DFT results

CrSi2-type TaGe2, (0001)-oriented surface, 6.7 Å thin film by PBEsol => work function 4.38 eV
HfTiN2 in P4/nmm, (100)-oriented surface, 4.7 Å thin film by rev-vdW-DF2 => work function 3.77 eV
Li, (11-20)-oriented film, ~8 Å thick, outermost Li replaced by Ag by PBEsol => work function 4.11 eV
PdSi in P4/nmm, (110)-oriented surface, 9.6 Å thin film by PBE => work function 4.81 eV
HfZr2N3 in Pmmn, (010)-oriented surface, 4.6 Å thin film by PBE => work function 2.68 eV
Nb4V2C3 in C2/m, (110)-oriented surface, 6.0 Å thin film by PBE => work function 3.23 eV
B2 PtAl in Pm-3m, (110) surface, 10.9 Å film by optB88-vdW => work function 5.02 eV
anti-NiAs-type NbN, (10-10)-oriented surface, 7.7 Å thin film by PBEsol => work function 3.66 eV; vs measured: NbN (phase not stated): work function = 3.92 eV
WHfO4 in Pmmm, (100) surface, 7.6 Å film by r2SCAN => work function 3.46 eV
moncheite (PtTe2), (10-10)-oriented surface, 7.0 Å thin film by PBE+D3(BJ)-ATM => work function 4.77 eV; vs measured: PtTe2 (1T, P-3m1): work function = 4.65 eV (single crystal, (001) face, ultraviolet photoelectron spectroscopy)
rock-salt NbC in Fm-3m, (001) surface, 8.9 Å film by optB88-vdW => work function 4.05 eV; vs measured: NbC (Fm-3m): work function = 3.8 eV
SiTe2, atomically thin sheet by PBEsol => work function 4.97 eV
Co2Ni3Cu2 in R3m, (11-20)-oriented surface, 3.7 Å thin film by PBE => work function 4.46 eV
NiZn, (110)-oriented film, film thickness ~8 Å by MS2 => work function 4.63 eV
LiAg3 in P63/mmc, (0001)-oriented surface, 11.7 Å thin film by PBE => work function 4.07 eV
hexagonal Ce2O3, (0001)-oriented surface, 17.8 Å thin film by PBEsol => work function 2.61 eV; vs measured: Ce2O3 (phase not stated): work function = 3.21 eV (1700 K, effective work function, thermionic emission)
LiSc in P4/nmm, (100) surface, 9.6 Å film by PBEsol => work function 3.15 eV
TiMoAlC in P-3m1, (11-20)-oriented surface, 6.0 Å thin film by PBEsol => work function 3.70 eV
Ag2SnTe3 in Imm2, (100)-oriented surface, 9.1 Å thin film by LDA (remark: doubtful) => work function 5.22 eV
AgCu2Al3 in C2, (100)-oriented surface, 6.8 Å thin film by optB88-vdW => work function 4.39 eV
In2AlP3 in P-3m1, (10-10)-oriented surface, 9.8 Å thin film by PBEsol => work function 4.52 eV
Sn4As3 in R-3m, (10-11)-oriented surface, 10.6 Å thin film by PBE => work function 4.39 eV
Fe2CoNi in P4/mmm, (110)-oriented surface, 6.0 Å thin film by LDA => work function 5.26 eV
PtAs2 in P-3m1, (10-11)-oriented surface, 15.7 Å thin film by PBEsol => work function 4.82 eV
InSb, (110)-oriented film, ~9 Å thick, outermost Sb replaced by N by PBEsol => work function 4.68 eV
AlB2-type YB2 in P6/mmm, (11-20) surface, 11.5 Å film by r2SCAN => work function 2.95 eV
TiPtSi2 in Pmn21, (100)-oriented surface, 8.1 Å thin film by r2SCAN => work function 4.44 eV
RbC8 in P6/mmm, (10-10) surface, 4.3 Å film by LDA => work function 4.44 eV
Nb, (110) film, about 12 Å thick by PBE => work function 4.53 eV
NiGe, (010) film, about 10 Å thick, with Pd for the outermost Ni by PBE => work function 4.64 eV
Hf, (10-10)-oriented film, film thickness ~11 Å by r2SCAN => work function 3.92 eV
NbWCN in P3m1, (11-20)-oriented surface, 8.8 Å thin film by PBE => work function 4.34 eV